{"formula": "diamond cubic Sn", "case": "(110) surface plane, 18.8 Å film, hydrogen-capped", "xc": "PET-OMat-S (machine-learned potential)", "surface energy referenced to the bulk and molecular H2 [J m-2]": 0.415}
{"formula": "FeTeS", "sg": "#31", "xc": "DFT (r2SCAN)", "remark": "doubtful", "me* [mₑ]": 0.49}
{"formula": "Ag3CuI4", "sg": "#215", "case": "neutral interstitial H atom (H_i), 32-atom cell, from the pure elements", "xc": "vdW-DF-C09", "remark": "doubtful: it includes the strain energy of another functional's geometry", "formation energy [eV]": 0.95}
{"formula": "HgPb2Sn", "sg": "Cm", "case": "(010) surface, 3.4 Å film", "xc": "DFT (r2SCAN)", "remark": "doubtful: it includes the strain energy of another functional's geometry", "surface formation energy [J m-2]": 0.36}
{"formula": "L10 CoPt", "sg": "P4/mmm", "case": "(110) surface, 7.5 Å film", "xc": "DFT-PBEsol", "surface formation energy [J m-2]": 2.58}
{"formula": "Ti2Pt2GeSi", "sg": "#160", "case": "(11-20) surface plane, 4.2 Å film", "xc": "DFT (r2SCAN)", "remark": "doubtful: it includes the strain energy of another functional's geometry", "surface formation energy [J m-2]": 2.07}
{"formula": "Al2NP", "sg": "Pmn21", "xc": "MACE-MPA-0 (machine-learned potential)", "bulk modulus [GPa]": 115}
{"formula": "TiTaNbC3", "sg": "#107", "case": "(110) surface plane, 4.4 Å film", "xc": "r2SCAN+rVV10", "remark": "doubtful: it includes the strain energy of another functional's geometry", "surface formation energy [J m-2]": 2.09}
{"formula": "GeSi2N4", "sg": "#11", "case": "(010) surface plane, 4.4 Å film", "xc": "HSE03", "electron affinity (EA) [eV]": 4.93}
{"formula": "Mo2SeTe3", "sg": "#156", "case": "Br substitutional on Se (BrSe), 1 in 4", "xc": "r2SCAN+D3(BJ)-ATM", "ΔE_sub [eV]": 0.84}
{"formula": "α-cristobalite GeO2", "case": "Sb substitutional on Ge (SbGe), 1 in 8", "xc": "SevenNet-l3i5 (machine-learned potential)", "ΔE_sub [eV]": 1.99}
{"formula": "WMo2", "sg": "P-3m1", "case": "Zr substituting for W, 1 in 9", "xc": "DFT-PBEsol", "DOS near EF (about ±0.4 eV) [states/eV per atom]": 0.540}
{"formula": "MoWSe4", "sg": "#187", "case": "neutral W-site vacancy (VW), 24-atom cell", "xc": "PBE+D3(BJ)", "remark": "doubtful: the moment doesn't fit the electron count, so bands are partly filled on this k-mesh", "net spin magnetic moment per cell [μB]": 0.750, "highest spin moment of any atom [μB]": 0.106}
{"formula": "LaAlO3", "sg": "#74", "case": "Zn substitutional on Al (ZnAl), 25% Zn", "xc": "DFT (r2SCAN)", "a-axis lattice constant [Å]": 5.380, "cell parameter along the b axis [Å]": 7.664, "c [Å]": 5.460, "⟨dNN⟩ (dopant site, 6-fold coordination) [Å]": 2.016, "atomic volume change ΔΩ/Ω0 [%]": 3.479}
{"formula": "In2GaAlP4", "sg": "#6", "xc": "DFT-PBEsol", "remark": "doubtful", "εs": 13.0}
{"formula": "AsPTe3", "sg": "#12", "case": "ultrathin sheet, 1 layer", "xc": "PBE+D3(BJ)", "me* [mₑ]": 0.12}
{"formula": "MgZnO2", "sg": "R-3m", "case": "(11-20) surface, 4.5 Å film", "xc": "r2SCAN+D3(BJ)-ATM", "calculated Eg^dir [eV]": 0.583, "lab value": "MgZnO2 (alloy, P63mc): band gap 4.5 eV (film)"}
{"formula": "CrB", "sg": "Cmcm", "case": "neutral Cr-on-B antisite, 24-atom cell", "xc": "DFT (r2SCAN)", "DOS near EF (about ±0.4 eV) [states/eV per atom]": 0.618}
{"formula": "Ru2Cu3Al5", "sg": "#123", "case": "Sn substitutional on Al (SnAl) (next to 6 Al and 8 Ru), 1 in 20", "xc": "DFT-PBE", "a-axis lattice constant [Å]": 3.081, "c [Å]": 14.39, "⟨dNN⟩ (dopant site, 14-fold coordination) [Å]": 2.832, "atomic volume change ΔΩ/Ω0 [%]": 1.347}
{"formula": "AuCoAs2", "sg": "P-3m1", "case": "neutral Au-on-Co antisite, 36-atom cell", "xc": "DFT-PBE", "mean outward relaxation of the nearest neighbours around the defect [Å]": 0.165, "largest atomic shift in the host crystal [Å]": 0.199}
{"formula": "GeSiO4", "sg": "#109", "xc": "SCAN", "calculated band gap [eV]": 3.70}
{"formula": "Sr2HfNbO6", "sg": "#14", "xc": "DFT-PBEsol", "volume per atom [Å^3/atom]": 13.2}
{"formula": "InGaN2", "sg": "#156", "case": "(11-20) surface plane, 10.1 Å film", "xc": "HSE06@PBE", "electron affinity (EA) [eV]": 4.43}
{"formula": "wolframite-type ScTaO4", "sg": "#13", "xc": "DFT (LDA)", "min. internuclear distance [Å]": 1.889}
{"formula": "LaCu2Ge2", "sg": "I4/mmm", "xc": "r2SCAN+D3(BJ)", "DOS near EF (about ±0.2 eV) [states/eV per atom]": 0.267}
{"formula": "MgVPBr", "sg": "P4/mmm", "xc": "DFT-PBE", "highest spin moment of any atom [μB]": 2.562}
{"formula": "Ag2BrCl", "sg": "#123", "xc": "GFN1-xTB (tight binding)", "alloy formation enthalpy from the Fm-3m parent compounds AgCl and AgBr [meV per atom]": -3.248}
{"formula": "AgCuGa2Se4", "sg": "#82", "case": "Zn substitutional on Ag (ZnAg), 1 in 4", "xc": "DFT-PBE", "calculated HOMO-LUMO gap [eV]": 0.000}
{"formula": "InGa3O6", "sg": "#146", "xc": "MACE-MPA-0+D3(BJ) (machine-learned potential)", "alloy formation enthalpy from the R-3c parent compounds In2O3 and Ga2O3 [meV per atom]": 20.80}
{"formula": "MoTe2", "sg": "P21/m", "case": "sheet, 2 layers", "xc": "DFT (LDA)", "energy of cleavage [J m-2]": 0.25}
{"formula": "Ti2GaAl", "sg": "#65", "case": "neutral Ga-site vacancy (VGa), under +0.75% of biaxial strain in the (100) plane ({100} on the underlying tetragonal axes), 32-atom cell, from the pure elements", "xc": "PET-OMat-S (machine-learned potential)", "formation energy [eV]": 2.50}
{"formula": "CaCu5-type LaNi5", "xc": "DFT-PBEsol", "total magnetic moment per atom [μB per atom]": 0.22}